First-principles data

HSE predicts that rhombohedral potassium scandium niobium oxide (KSc2NbO6) (space group R3) has a density of 4.114 g/cm³, a mean distance to the nearest neighbour of 2.047 Å, a lattice constant a of 5.481 Å, a lattice constant c of 14.79 Å and a mean distance from the K site to its 3 nearest neighbours of 2.521 Å.
In the lab, unstrained RhSn2 (I4/mcm) shows a volume of 19.25 Å³/atom (diffraction). PET-MAD-S 1.6 (machine-learned potential) gives orthorhombic intermetallic RhSn2 (space group Cmce) (-2% [100] uniaxial strain) a volume of 20.2 Å³ per atom.
HSE predicts that monoclinic Al4Ga2N3P3 (space group Cm) (+1% isotropic strain within the (100) plane) has a lattice constant a of 18.00 Å, a lattice constant b of 3.522 Å, a lattice constant c of 5.752 Å, a density of 3.482 g/cm³, a mean distance to the nearest neighbour of 2.032 Å and a shortest distance from Al to its first shell of neighbours of 1.885 Å.
PET-OMat-S (machine-learned potential) predicts that tetragonal intermetallic Fe4CoPdNi2 (space group I4/mmm) has a shear modulus (Hill average) of 70.33 GPa, a Young's modulus (Hill average) of 182.4 GPa, an elastic constant C11 of 180.5 GPa, an elastic constant C12 of 118.8 GPa, an elastic constant C13 of 131.2 GPa and an elastic constant C33 of 241.5 GPa.
GGA-PBEsol gives orthorhombic intermetallic Ta6V2Pd (space group Immm) (+0.5% [010] uniaxial strain) a density of states within about 0.2 eV of the Fermi level of 0.870 states/eV per atom, an energy relative to the unstrained cell of 0.277 meV/atom and a uniaxial stress, positive in tension of 0.996 GPa.
DFT-LDA gives CsCl-type SrTe (space group Pm-3m) (at 2 GPa) (remark: doubtful: the gap is so narrow that the bands may be inverted) a hole mass (harmonic mean over directions) of 0.245 m_e.
r²SCAN gives Fe5Si (space group P-62m) (on the lattice of Ni5Si) a net moment of 1.98 μB per atom.
GGA-PBEsol predicts that FeCo2Rh (space group I-4m2) has a lattice constant a of 3.578 Å, a lattice constant c of 7.178 Å, a density of 9.996 g/cm³, a mean distance to the nearest neighbour of 2.530 Å and a shortest distance from Rh to another atom of 2.530 Å.
DFT-LDA predicts that cubic calcium cobalt oxide (Ca3CoO) (space group Pm-3m) (spiral magnetic structure, 120° turn angle) has a computed band gap of 0.00 eV.
HSE predicts that monoclinic scandium gallium nitride (Sc5GaN6) (space group C2/m) (+3% isotropic strain within the (001) plane) has a longest distance from Sc to its first shell of neighbours of 2.295 Å and a strain normal to the (001) plane of -1.226 %.
GGA-PBEsol predicts that PbCoS2 (space group P4/nmm) (spins alternating (100) planes) has a density of 7.420 g/cm³ and a mean distance to the nearest neighbour of 2.400 Å.
GGA-PBEsol gives monoclinic InAlZnS2Te2 (space group C2) a hole mass (harmonic mean over directions) of 0.295 m_e.
PBEsol+SOC gives orthorhombic scandium manganese copper germanide (Sc2MnCuGe4) (space group Amm2) a net moment of 0.14 μB per atom.
SOGGA gives cubic intermetallic AgZn5 (space group F-43m) (remark: doubtful) an energy relative to the P-62m structure of 79.23 meV/atom.
MACE-MPA-0 (machine-learned potential) gives trigonal Zr2N2Te (space group P-3m1) (+0.75% [11-20] uniaxial strain) an energy relative to the unstrained cell of 0.472 meV/atom and a uniaxial stress, positive in tension of 1.194 GPa.
MACE-MPA-0 (machine-learned potential) predicts that tetragonal intermetallic Ru4CoAl3 (space group P4/mmm) (remark: not the ground state) has an elastic Debye temperature of 519.9 K.